DFT results

a (510)-oriented Fe$_{4}$Co$_{5}$Ge surface in No. 12 was studied in DFT (r2SCAN), where its E$_{surf}$ equals 2.40 J m-2.
galaxite (manganese aluminate) was studied in r2SCAN+U, where its volume equals 9.9 Å³/atom.
Within r2SCAN+rVV10, NaInCl4 in Pbcn is found to have an incompressibility of 24 GPa.
Within DFT (r2SCAN), Ti2GaO in P63/mmc is found to have a volume of 12.7 Å³/atom.
Within DFT (r2SCAN), NbAu in No. 67 is found to have a volume of 17.7 Å³/atom.
Ru$_{2}$AlGe in No. 225 was studied in DFT (r2SCAN), where its incompressibility equals 234 GPa.
A15 Ta$_{3}$Au was studied in r2SCAN+rVV10, where its E$_{form}$ equals -0.07 eV per atom.
Within DFT (r2SCAN), a (10$\bar{1}$1)-oriented BaRu$_{2}$O$_{6}$ surface in No. 162 (slab: large) is found to have a hydrogen adsorption energy calculated with the r²SCAN functional of -0.917 eV.
Within DFT (r2SCAN), BaPdBi in No. 62 is found to have a density of 8.68 g/cm3, a decomposition energy (negative if stable) of 49 meV/atom, an E$_{coh}$ of 3.61 eV per atom and a N(E$_{F}$) of 0.80 per eV per atom.
Within r2SCAN+rVV10, Sc$_{4}$SnS$_{2}$ in No. 141 is found to have a density of 4.08 g/cm3, a decomposition energy (negative if stable) of 163 meV/atom, an E$_{coh}$ of 5.16 eV per atom and a N(E$_{F}$) of 0.76 per eV per atom.
a (010)-oriented La$_{2}$MnTiO$_{6}$ surface in No. 14 was studied in r2SCAN+U, where its E$_{ads}$(H) on an anion equals 0.19 eV.
Experimentally, CaAl2S4 (Fddd) has an optical gap of 4.83 eV (at 13 K, by optical absorption, on a single crystal). Within DFT (r2SCAN), calcium thioaluminate (CaAl$_{2}$S$_{4}$) in No. 70 is found to have a theoretical band-gap energy of 3.88 eV.
Within DFT (r2SCAN), the (001) surface of CoSi3P3 in P21 (no spin) is found to have an E$_{surf}$ of 1.44 J m-2.
Within DFT (r2SCAN), the (111) surface of MnV2O4 in Fd-3m is found to have an E$_{surf}$ of 1.53 J m-2.
Experimentally, Au2O(SeO3)2 (Pba2) has a volume of 14.18 Å³/atom (diffraction). Au$_{2}$O(SeO$_{3}$)$_{2}$ in No. 54 (spin-restricted) was studied in r2SCAN+rVV10, where its volume equals 15.9 Å³/atom.
Within RPA, on RPBE's structures, the (0001) surface of TiNb2C2 in R-3m (sites: 2) is found to have a ΔE$_{ads}$ of CO at the RPA level of -2.20 eV.
a (01$\bar{1}$1)-oriented Sc$_{3}$Mg$_{2}$Os surface in No. 164 was studied in DFT (r2SCAN), where its E$_{surf}$ equals 1.17 J m-2.
a (100)-oriented ZrRhAs surface in No. 216 was studied in DFT (r2SCAN) (remark: may be polar), where its E$_{surf}$ equals 1.94 J m-2.
Within hybrid DFT (HSE06), Mg$_{2}$NbN$_{3}$ in No. 15 is found to have a theoretical band-gap energy of 2.31 eV.
Within r2SCANh, Ag16BiCu8P7S32 in I-4 is found to have a volume of 20.4 Å³/atom.
Na5Hg2 in Ibam was studied in DFT (r2SCAN), where its magnetic moment per atom equals 0.00 μ_B/atom.
Within DFT (r2SCAN), Zr27Ti26WC54 in P-1 is found to have an E$_{form}$ of -0.92 eV per atom.
Within DFT (r2SCAN), Ca$_{3}$NBr$_{3}$ in No. 11 is found to have a volume of 24.9 Å³/atom.
Within DFT (r2SCAN), a (100)-oriented NbVO$_{5}$ surface in No. 62 is found to have an ionization potential of 8.55 eV.
a (10$\bar{4}$)-oriented β-thallium tellurite surface was studied in r2SCAN+rVV10, where its E$_{surf}$ equals 0.28 J m-2.
Within r2SCAN+rVV10, Pd$_{2}$AgBi in No. 51 is found to have a magnetic moment per atom of 0.00 μ_B/atom.
A neutral Ca vacancy in CaIrZn3 in Cmcm was studied in DFT (r2SCAN), where its vacancy-induced Δμ$_{tot}$ equals 0.00 μ_B.
A neutral Si monovacancy in Rb$_{4}$SiS$_{4}$ in No. 137 was studied in r2SCAN+rVV10, where its vacancy-induced Δμ$_{tot}$ equals 0.00 μ_B.
Pt$_{2}$In$_{2}$O$_{7}$ in No. 227 was studied in DFT (r2SCAN), where its incompressibility equals 222 GPa.
Within DFT (r2SCAN), Ba$_{24}$Sr$_{11}$InO$_{36}$ in No. 6 is found to have a shear modulus of 39 GPa and a Young's modulus (Y) of 99 GPa.
Within hybrid DFT (HSE06), TaVO$_{4}$ in No. 109 is found to have a theoretical band-gap energy of 2.80 eV.
Within DFT (r2SCAN), Ti$_{3}$PtN in No. 167 is found to have a volume of 13.6 Å³/atom.